fergusonite lanthanum niobate (C2/c) by DFT-r2SCAN (remark: without LO-TO splitting) => top zone-centre optical mode 803 cm⁻¹ [measured: highest zone-centre phonon 803 cm⁻¹ (at room temperature, by Raman spectroscopy, on a polycrystal)]